When AgAlS2 in P42/m is calculated with PBEsol, the bulk modulus is 10 GPa.
As measured, CuAlSe2 (I-42d) has a bulk modulus of 84 GPa (chalcopyrite). We ran AM05 on chalcopyrite CuAlSe2 in I-42d and found that its bulk modulus is 73 GPa.
Experimentally, NbSi2 (P6222) has a bulk modulus of 191.5 GPa (single crystal, resonant ultrasound spectroscopy). We ran r2SCAN on C40 NbSi2 in P6222 and found that its bulk modulus is 184 GPa.
We ran SevenNet-0+D3(BJ) (machine-learned potential) on ScY6GaN8 in P3m1 and found that its bulk modulus is 138 GPa.
In experiments on CdTe (F-43m), the bulk modulus is 42.4 GPa. We ran CHGNet 0.3.0 (machine-learned potential) on zinc-blende CdTe and found that its bulk modulus is 27 GPa.
When WNi4Ag3 in I4/mmm is calculated with PBEsol, the bulk modulus is 183 GPa.
When TiPt2Si6 in P-3m1 is calculated with PET-OMat-S (machine-learned potential), the bulk modulus is 124 GPa.
When TiFe3Al2 in P4/mmm is calculated with PET-OMat-S (machine-learned potential), the bulk modulus is 160 GPa.